First-principles data

compound  space group  case  method  result  measured
Ba2O6TaTl  Fm-3m  +1.6% uniaxial strain along [001], other dimensions held  r²SCANh  calculated minimum direct band gap 3.824 eV; elastic strain energy 2.321 meV atom⁻¹; uniaxial stress σ (positive in tension) 3.552 GPa  -
PtS8SnTi2  P3m1  -  HSE  calculated minimum direct band gap 1.218 eV  -
AsAuCa2  Fm-3m  -  RS-DDH  calculated minimum direct band gap 0.294 eV  -
BaSrCa2P2O  I4mm  +1% uniaxial strain along [001]  HSE  calculated minimum direct band gap 1.505 eV; elastic strain energy 0.614 meV atom⁻¹; uniaxial stress σ (positive in tension) 0.783 GPa  -
BeO2  Pa-3  +2% biaxial strain in the (001) plane  HSE  calculated minimum direct band gap 6.655 eV  -
AlP (aluminium phosphide)  P4_2/mnm  -  HSE  calculated minimum direct band gap 2.590 eV  AlP (F-43m): smallest direct gap 3.6 eV (298 K)
BaPtTeO6  P312  -  evGW@r²SCAN  calculated minimum direct band gap 5.108 eV  -
pyrite-type N2Si  -  -  DD-RSH-CAM  calculated minimum direct band gap 8.287 eV  -
La2O6PbTi  R-3  -  MS0  calculated minimum direct band gap 2.552 eV  -
Zn2PbSeS3  Cm  on the lattice of Zn2SnSeS3  HSE  calculated minimum direct band gap 1.511 eV  -
K2Li2SeTe  P4mm  +1.2% uniaxial strain along [110]  HSE  calculated minimum direct band gap 3.229 eV; elastic strain energy 0.479 meV atom⁻¹; uniaxial stress σ (positive in tension) 0.466 GPa  -
TiO2-II  Pbcn  -  revM06  calculated minimum direct band gap 6.356 eV  TiO2 (anatase, I41/amd): smallest direct gap 3.98 eV (experiment quoted from earlier work)